PET-OMat-S+D3(BJ) (machine-learned potential) gives TaNb$_2$N$_3$ [Cm] an E$_{form}$ of -1.24 eV/atom.
PBE+U gives NaNiSn$_3$O$_8$ [Cm] an E$_{form}$ of -1.82 eV/atom.
PET-OMat-S (machine-learned potential) gives ScPb$_3$B$_3$ [R3m] an E$_{form}$ of 0.61 eV/atom.
GGA-PBE predicts that V$_2$CoBC [Pnnm] has an E$_{form}$ of -0.41 eV/atom.
Experimentally, FeCO3 (siderite, R-3c) has a formation enthalpy of -178.7 kcal/mol, or -1.55 eV/atom (298 K). GGA-PBEsol predicts that siderite (FeCO$_3$) [R$\bar{3}$c] (magnetic ordering: ferromagnetic) has an E$_{form}$ of -1.23 eV/atom.
GGA-PBEsol gives AuNi2Sn [Ama2] an E$_{form}$ of -0.08 eV/atom.
PET-MAD-S 1.6 (machine-learned potential) predicts that Na$_2$SrSiS$_4$ [P$\bar{4}$2$_1$m] has an E$_{form}$ of -1.44 eV/atom.
PET-OMat-S (machine-learned potential) predicts that ErPtCu4 [F-43m] has an E$_{form}$ of -0.42 eV/atom.
Experiment gives NaHSeO4 (phase not stated) a formation enthalpy of -1.2162 eV/atom (298 K). LAK gives NaHSeO$_4$ [P2$_1$/c] (remark: doubtful: it includes the strain energy of another functional's geometry) an E$_{form}$ of -1.21 eV/atom.
GGA-PBEsol predicts that PbB2VO6 [R-3] has an E$_{form}$ of -2.18 eV/atom.
r2SCAN+rVV10 gives xenotime-type LuAsO$_4$ (remark: doubtful: it includes the strain energy of another functional's geometry) an E$_{form}$ of -2.73 eV/atom.
When LaIn3 (Pm-3m) is measured, the formation enthalpy is -209 kJ/mol, or -0.542 eV/atom (AuCu3 type, 298 K, calorimetry). PET-OMAD-S (machine-learned potential) gives LaIn3 [Pm-3m] an E$_{form}$ of -0.47 eV/atom.
GGA-PBEsol predicts that Ti$_2$TaNbB$_8$ [Pmmm] has an E$_{form}$ of -0.96 eV/atom.
r²SCAN gives cubic LaScO$_3$ (remark: doubtful: it includes the strain energy of another functional's geometry) an E$_{form}$ of -3.68 eV/atom.
SevenNet-l3i5 (machine-learned potential) gives Li$_2$GeTeO$_6$ [R3] an E$_{form}$ of -1.51 eV/atom.
When KNbO3 (orthorhombic perovskite, Amm2) is measured, the formation enthalpy is -1336 kJ/mol (powder, 298 K, oxide melt solution calorimetry with thermochemical cycle). GGA-PBE gives rhombohedral KNbO$_3$ an E$_{form}$ of -2.56 eV/atom.